Calculated properties

Formula & Symmetry & Case & Functional & Remark & Result & observed \\
\hline
Cd3Ag5 & Pm & - & SevenNet-0 (machine-learned potential) & - & incompressibility 77 GPa & - \\
Na2GaAlO4 & P2/m & at 7.5 GPa & DFT-PBE & - & calculated density 4.416 g cm⁻³; mean NN distance 2.047 angstrom; ⟨d⟩ from the Na site to its 2 NNs 2.316 angstrom & - \\
Pt3NiGe2Si2 & Pm & - & PET-OMat-S (machine-learned potential) & - & cell volume per atom 15 Å³/atom & - \\
Sr2Zr2OSe5 & Amm2 & - & DFT-PBE & - & direction-averaged hole mass mh (harmonic mean) 0.360 mₑ & - \\
Mo5B6 & Cmmm & biaxially strained by -3% in the (001) plane & DFT-PBEsol & - & density of states within about 0.4 eV of the Fermi energy 0.430 states/eV per atom; elastic strain energy 32.73 meV atom⁻¹; avg. in-plane stress (+ = tension) -16.93 GPa & - \\
MgHg3ZnTe5 & Cm & - & HSE06@PBE & - & calculated direct band gap 0.887 eV & - \\
CuSbSe2 & P3m1 & - & PET-OMat-S (machine-learned potential) & without LO-TO splitting & highest Γ-point phonon frequency 189 cm^-1 & CuSbSe2 (Pnma): highest zone-centre phonon = 223.1 cm⁻¹ (film, far-infrared FTIR) \\
Sr2TiSnO6 & P4/mmm & - & DFT-PBE & - & Hill shear modulus 95.77 GPa; Young's modulus (Voigt–Reuss–Hill average) 238.2 GPa; single-crystal elastic constant C11 288.5 GPa; single-crystal elastic constant C12 86.50 GPa; single-crystal elastic constant C13 87.44 GPa & - \\
Sr2TlAsI2 & P-6m2 & +1.5% biaxial strain in the (0001) plane & GW (G0W0 from PBEsol) & - & calculated direct band gap 1.337 eV & - \\
AlGe2TaO6 & P4/mmm & - & DFT-PBEsol & - & cell volume per atom 11 Å³/atom & - \\
Li2SbOF5 & P31 & - & DFT (LDA) & - & calculated Eg 2.4 eV & - \\
VS2 & - & two-dimensional crystal & SevenNet-l3i5 (machine-learned potential) & - & mean in-plane stiffness (2D Young's modulus) 64.90 N/m & - \\
Zr2GeSiO8 & I-4 & biaxially strained by +2% in the (100) plane & DFT-PBE & - & cell volume per atom 11 Å³/atom & - \\
Co2B & I4/mcm & biaxially strained by +3% in the (001) plane & PET-OMat-S (machine-learned potential) & - & elastic strain energy 19.74 meV atom⁻¹; avg. in-plane stress (+ = tension) 11.68 GPa & - \\
CaPbAl4Se8 & P422 & - & PET-MAD-S 1.6 (machine-learned potential) & - & lowest optical phonon frequency at Γ (imaginary shown as negative) 28.25 cm^-1 & - \\
ZrMo2O8 & - & two-dimensional crystal & DFT-PBEsol & - & electron affinity 5.5 eV & - \\
Hg5Se4Te & I-4m2 & +1.5% uniaxial deformation along [100], cell otherwise fixed & MACE-MPA-0 (machine-learned potential) & - & elastic strain energy 1.439 meV atom⁻¹; uniaxial stress (tension positive) 0.950 GPa & - \\
SnSi3O8 & C2 & - & SevenNet-0 (machine-learned potential) & - & E_f -2.5 eV/atom & - \\
LaPbAlHfO6 & F-43m & - & DFT-r2SCAN & - & E_f -3.1 eV/atom & - \\
MoSSe & P-6m2 & - & GFN1-xTB (tight binding) & doubtful: it relaxed to a cell whose proportions differ from the given one's by over 8% & electron effective mass m* 0.80 mₑ & - \\
Ta3NbSe16I2 & F222 & uniaxial strain ∥ [001]: +2% & DFT-PBEsol & - & lattice parameter along the a axis 12.75 angstrom; b 13.25 angstrom; c 13.64 angstrom; calculated density 6.202 g cm⁻³; mean NN distance 2.523 angstrom; shortest Ta–neighbor distance in the first coordination shell 2.581 angstrom & - \\
half-Heusler TiCoSb & F-43m & - & rev-vdW-DF2 & - & electron effective mass m* 2.23 mₑ & - \\
TiSi & Cmmm & under +1.12% shear between [010] and [001] & DFT (LDA) & without LO-TO splitting & highest Γ-point phonon frequency 371 cm^-1 & - \\
GaAlBi2 & P3m1 & biaxially strained by +1% in the (0001) plane & PET-OMAD-S (machine-learned potential) & - & elastic strain energy 1.749 meV atom⁻¹; avg. in-plane stress (+ = tension) 0.848 GPa & - \\